First-principles data

spinel CdCr2O4 (Fd-3m, cubic), r2SCAN+U relaxed structure | HSE (remark: on the structure from r²SCAN+U, of the electrons alone, at long wavelengths) | refractive index n: 2.11 | optical anisotropy Δn: 0.000
Cs2 Hg6 S7 (P4_2nm, tetragonal), based on the r²SCAN-rVV10 crystal structure | r²SCANh | computed minimum direct band gap: 1.52 eV; vs experiment: band gap 1.63 eV (tetragonal)
D88 Ti5Si3 | vdW-DF-cx | B0: 147 GPa; vs experiment: bulk modulus 140 GPa (single crystal, Hill average of elastic constants measured by resonance)
Rb1 Se2 Tb1 (R-3m, rhombohedral), based on the r²SCAN-rVV10 crystal structure | PBE0 (remark: 4f levels left out) | computed electronic band gap: 3.4 eV
rhodochrosite (MnCO3) (R-3c, rhombohedral) | LDA | a: 4.683 Å | c-axis lattice parameter: 14.969 Å; vs experiment: a = 4.777, c = 15.664 Å (diffraction)
alpha-V2O5 (Pmmn, orthorhombic) | HSEsol | a: 3.524 Å | lattice parameter b: 11.309 Å | c-axis lattice parameter: 4.449 Å; vs experiment: a = 11.493, b = 3.562, c = 4.369 Å (powder X-ray diffraction, on the paper's own axes)
monoclinic TaNi3 | rVV10 | Ni spin moment: 0.00 μB
A15 Ti3Au | optB86b-vdW | a: 5.066 Å; vs experiment: a = 5.1 Å (cP8)